Simulation summary

Compound  Space group  System  Theory  Result  experiment
Zr2SrBaO6  Imm2  (010) biaxial strain, ε = -2%  PBEsol  E_strain 13.41 meV atom⁻¹; average in-plane stress (σ_xx + σ_yy)/2 (tensile > 0) -7.678 GPa  -
beta-BiI  C2/m  -  LDA  average electron effective mass 0.13 m0  electron mass = 0.15 m_e (2.6e+18 carriers per cm³, in the basal plane, Shubnikov-de Haas cyclotron mass)
Pt2IrPd3Ge3  Pm  under biaxial strain of +3% in the (010) plane, other dimensions fixed  r2SCAN+rVV10  calculated bandgap energy 0.00 eV  -
AlNbTiC  P-6m2  (0001) biaxial strain, ε = -0.5%  PW91  density of electronic states g(E) within roughly 0.2 eV on either side of the Fermi level 0.343 states/eV per atom  -
B4SbP3  P-43m  (110) biaxial strain, ε = +3%  GFN1-xTB (tight binding)  average electron effective mass 0.15 m0  -
orthorhombic sodium tetrafluoroborate  -  -  GW (G0W0@PBEsol)  calculated bandgap energy 12.62 eV  -
KH  Fm-3m  -  PBE  ⟨ε_∞⟩ 2.723; long-wavelength index of refraction (isotropic average) 1.650; Δn (n_e − n_o) 0.000  refractive index = 1.453 (at 589 nm, 298 K)
Hf4CP4  I4/mmm  -  PBEsol  cell volume per atom 23.3 A^3/atom  -
Al8Fe4Gd  I4/mmm  under biaxial strain of -2.4% in the (001) plane, other dimensions fixed  PBEsol  calculated bandgap energy 0.00 eV  -
1T-platinum ditelluride  -  -  LDA  density of electronic states g(E) within roughly 0.2 eV on either side of the Fermi level 0.434 states/eV per atom  -
GaInSc2O6  P-3m1  -  PBE  heat of formation -2.47 eV/atom  -
cubic cadmium selenide  F-43m  -  MACE-MPA-0 (machine-learned potential)  Voigt–Reuss–Hill shear modulus 12.49 GPa; Young's modulus (Voigt–Reuss–Hill average) 33.83 GPa; single-crystal elastic constant C11 47.67 GPa; single-crystal elastic constant C12 34.30 GPa; single-crystal elastic constant C44 18.96 GPa; isotropic Poisson ratio (VRH) 0.354  CdSe (F-43m): Young's modulus = 53 GPa (film, on GaSb (211)B substrate, nanoindentation); CdSe (P63mc): shear modulus = 15.3 GPa, Poisson's ratio = 0.37